Simulation summary

When the (101) surface of Pt2Si (I4/mmm) (9.8 Å film) is calculated with LDA, the WF is 5.25 eV. In the lab, Pt2Si (I4/mmm) shows a work function of 5.17 eV (photoemission in ultrahigh vacuum). We ran vdW-DF2 on a neutral Ge-on-Hg antisite in vanadium mercury germanide V6HgGe (Pm-3) (supercell of 32 atoms) (remark: doubtful) and found that its DOS near EF (about ±0.4 eV) is 1.301 states/eV per atom and its spin polarisation near the Fermi level is -0.48 %. When a (001)-oriented surface of lithium erbium oxide LiErO2 (I4_1/amd) (slab thickness = 5.2 Å) is calculated with rigid-ion Morse (force field), the γ_surf is 0.88 J/m^2. We ran PBE on ordered AlP0.5As0.5(11-20) surface (R-3m) (slab thickness = 16.4 Å) and found that its DOS near EF (about ±0.2 eV) is 0.364 states/eV per atom.